{"compound": "In₂Sb", "space_group": "No. 194", "method": "TM", "volume [Å³ per atom]": 25.7}
{"compound": "Cs₂LiAgThO₄", "space_group": "No. 8", "method": "MACE-MPA-0 (machine-learned potential)", "volume [Å³ per atom]": 20.3}
{"compound": "Sc₆Sn₂N", "space_group": "No. 225", "method": "HSE12", "volume [Å³ per atom]": 20.0}
{"compound": "ε-Bi₂O₃", "system": "(100)-plane biaxial strain: -3%", "method": "MACE-MPA-0 (machine-learned potential)", "remark": "doubtful: it relaxed to a cell whose proportions differ from the given one's by over 8%", "volume [Å³ per atom]": 21.2, "expt.": "unstrained Bi2O3 (Pccn): volume 17.62 Å³/atom (293 K, diffraction)"}
{"compound": "anti-K2NiF4-type Ca₄Bi₂O", "method": "r²SCAN", "volume [Å³ per atom]": 26.4}
{"compound": "ordered Ge₀.₂₅Si₀.₇₅", "space_group": "No. 115", "method": "GGA-PBEsol", "volume [Å³ per atom]": 20.8}
{"compound": "CuAl2-type AgIn₂", "system": "at a pressure of 0.5 GPa", "method": "vdW-DF-cx", "volume [Å³ per atom]": 21.8, "expt.": "AgIn2 (I4/mcm) at ambient pressure: volume 22.17 Å³/atom (diffraction)"}
{"compound": "HfTa2V3C6", "space_group": "P4mm", "method": "GGA-PBEsol", "volume [Å³ per atom]": 10.2}
{"compound": "W₂SO₅", "space_group": "No. 99", "system": "(110)-plane biaxial strain: +1%", "method": "r2SCAN+rVV10", "remark": "doubtful: it relaxed to a cell whose proportions differ from the given one's by over 8%", "volume [Å³ per atom]": 17.8}
{"compound": "La3Ge", "space_group": "Pm-3m", "method": "PET-MAD-S 1.6 (machine-learned potential)", "volume [Å³ per atom]": 29.2}
{"compound": "In₆AlP₆Sb", "space_group": "No. 160", "method": "r²SCAN", "volume [Å³ per atom]": 26.2}
{"compound": "2H-SiC", "system": "(11-20)-plane biaxial strain: +1.6%", "method": "r²SCAN", "volume [Å³ per atom]": 10.6, "expt.": "unstrained SiC (P63mc): volume 10.34 Å³/atom (diffraction)"}
{"compound": "Rb₂Zn₂OSe₂", "space_group": "No. 12", "method": "PET-OMat-S+D3(BJ) (machine-learned potential)", "volume [Å³ per atom]": 23.7}
{"compound": "YPd₆Sb", "space_group": "No. 123", "method": "optPBE-vdW", "volume [Å³ per atom]": 17.3}
{"compound": "AlB₂N₂P", "space_group": "No. 119", "system": "at a pressure of 10 GPa", "method": "r²SCAN", "volume [Å³ per atom]": 9.0}
{"compound": "CuAuAgIn", "space_group": "No. 131", "method": "r²SCAN", "volume [Å³ per atom]": 16.9}
{"compound": "Pd₄Ag₃Au", "space_group": "No. 166", "method": "GGA-PBEsol", "volume [Å³ per atom]": 15.5}
{"compound": "Ti₃ReNi₂", "space_group": "No. 123", "system": "uniaxial strain ε = +3% along [100]", "method": "GGA-PBEsol", "volume [Å³ per atom]": 13.8}
{"compound": "FeAl₂Si", "space_group": "No. 194", "method": "rMS-RPBEl", "volume [Å³ per atom]": 13.4}
{"compound": "Ga2SbS4", "space_group": "I4/m", "method": "GAM", "volume [Å³ per atom]": 27.1}
{"compound": "ThOHBr", "space_group": "No. 166", "method": "r2SCAN+D4", "volume [Å³ per atom]": 18.1}
{"compound": "NiW₃B₄", "space_group": "No. 8", "method": "r2SCAN+rVV10", "volume [Å³ per atom]": 9.9}
{"compound": "KClF6", "space_group": "R-3", "system": "+1.5% uniaxial strain along [11-20]", "method": "r²SCAN", "volume [Å³ per atom]": 14.2}
{"compound": "CsLaSe₂O₈", "space_group": "No. 164", "method": "GGA-PBEsol", "volume [Å³ per atom]": 21.5}
{"compound": "Ti₂GaS", "space_group": "No. 160", "method": "r²SCAN", "volume [Å³ per atom]": 16.1}
{"compound": "VRh₇", "space_group": "No. 225", "method": "SCAN", "volume [Å³ per atom]": 13.4}
{"compound": "BaAlGaB2O7", "space_group": "R3", "method": "PBEsol+D3(BJ)", "volume [Å³ per atom]": 15.1}
{"compound": "TiSi2-type TiGe₂", "system": "(100)-plane biaxial strain: +1%", "method": "PET-OMat-S (machine-learned potential)", "volume [Å³ per atom]": 16.4, "expt.": "unstrained TiGe2 (Fddd): volume 15.97 Å³/atom (diffraction)"}
{"compound": "CoBa₂I₆", "space_group": "No. 12", "method": "rVV10", "volume [Å³ per atom]": 38.7}
{"compound": "ScPtNiGa", "space_group": "P-6m2", "method": "TM", "volume [Å³ per atom]": 15.6}
{"compound": "ordered Ga₀.₅Al₀.₅P", "space_group": "No. 25", "method": "r²SCAN", "volume [Å³ per atom]": 20.4}
{"compound": "RbKO", "space_group": "No. 216", "method": "r²SCAN", "volume [Å³ per atom]": 23.7}